Calculated properties

Compound	Space group	System	Theory	Result	experimental value
In3AsSe3	Cm, no. 8	-	r2SCAN+rVV10	net spin moment 0.00 μB per atom	-
Li2MgCdP2	I-42d, no. 122	temperature: 300	Boltzmann equation in r2SCAN	lattice thermal conductivity (κxx + κyy + κzz)/3 at 300 K in r2SCAN 2.93 W/(m·K); lowest directional κL at 300 K (r2SCAN, phonon BTE) 2.92 W/(m·K); r2SCAN Boltzmann-transport lattice thermal conductivity anisotropy (highest/lowest direction) at 300 K 1.01; mean fractional phonon linewidth at T = 300 K from r²SCAN Boltzmann transport calculations 2.16 %; off-diagonal fraction κOD/κL at 300 K (BTE, r2SCAN) 7.11 %	-
Ni5O6	C2/m, no. 12	-	r2SCAN with the gap of HSE06, with independent particles	film k at 365 nm 1.06; film refractive index at 365 nm 3.25	-
bismuth(III) selenide	R-3m, no. 166	-	HSE06+D3	mean atomic volume 27.3 Å³ per atom	volume = 28.38 Å³/atom (diffraction)
CuGeAsTe	R3m, no. 160	-	r2SCAN	mean atomic volume 24.6 Å³ per atom	-
Ca5Ge2N6	C2/c, no. 15	-	r2SCAN	net spin moment 0.00 μB per atom	-
cubic cesium silver antimony bromide	-	-	r2SCAN+rVV10, averaged at 300 K	mean hole effective mass mh* 0.36 mₑ	-
NiV3O8	P1, no. 1	-	r2SCAN+U	Λ50 (r2SCAN+U phonon BTE, 300 K) 31.3 nm; relative weight of four-phonon processes in the scattering of heat-conducting phonons at 300 K (r2SCAN+U Boltzmann transport) 6.2 %; ratio of polycrystalline (50 nm grains) to single-crystal lattice thermal conductivity at 300 K in r2SCAN+U 61.5 %	-
Mn7PdN2	P4/mmm, no. 123	-	r2SCAN	mean atomic volume 12.6 Å³ per atom	-
TiMo3Mn2B4	Amm2, no. 38	-	r2SCAN	formation energy from the elements -0.57 eV per atom	-
bismuth triazide	P-1, no. 2	-	HSE06	computed VBM–CBM gap 2.99 eV	-
Ag3O (0001) surface	P-31m, no. 162	-	r2SCAN	E_vac − EF 4.71 eV	-
Sc3CoGe3	C2/m	-	r2SCAN	G-modulus 69 GPa; E-modulus 170 GPa	-
Sr2CuGaO3S	P4/nmm, no. 129	-	r2SCAN	G-modulus 59 GPa; E-modulus 148 GPa	-
calcium scandate	Pnma, no. 62	-	r2SCAN	ε∞ (r2SCAN) 4.21	-
Sc3AsTe2	R-3m, no. 166	-	vdW-DF3-opt2	frequency of the lowest Γ-point optical mode 100 cm^-1; highest zone-centre vibrational wavenumber excluding the longitudinal-optical (LO) shift 256 cm^-1	-
AlSiS (0001) surface	R-3m, no. 166	-	r2SCAN+rVV10	specific surface energy 0.12 J m⁻²	-
Ca2Cu(AsO4)2	C2/m	-	r2SCAN+U	site magnetic moment (max.) 0.71 Bohr magnetons; μ0M 0.00 T; energy of the lowest non-ferromagnetic order relative to the ferromagnetic state -10 meV per magnetic atom	-
Li5SbO5	C2/c, no. 15	-	r2SCAN	mean atomic volume 9.7 Å³ per atom	Li5SbO5 (C2/m): volume = 9.64 Å³/atom (diffraction)
Au3Ta7O19	P63/m, no. 176	-	HSE06	computed smallest valence-to-conduction band separation at the same k-point 2.51 eV; computed band gap with SOC 1.91 eV	-
Ga2SnTe	P-4m2, no. 115	-	HSE06	computed VBM–CBM gap 0.37 eV	-
CsNdCdTe3	Cmcm, no. 63	-	r2SCAN	EPC constant λ at a p-type doping level of 0.1 holes/atom (r2SCAN) 0.24; logarithmic average frequency of the Eliashberg function α²F(ω) from r2SCAN with 0.1 doped holes per atom 5.8 meV; r2SCAN superconducting transition temperature from anisotropic theory with 0.1 holes per atom 0.0 K; r2SCAN-calculated critical temperature for superconductivity at a hole doping level of 0.1 per atom 0.0 K	-
Ti4CO (1 0 5) surface	I-4m2, no. 119	-	r2SCAN	specific surface energy 2.51 J m⁻²	-
nadorite (PbSbO2Cl)	-	-	r2SCAN+rVV10	net spin moment 0.00 μB per atom	-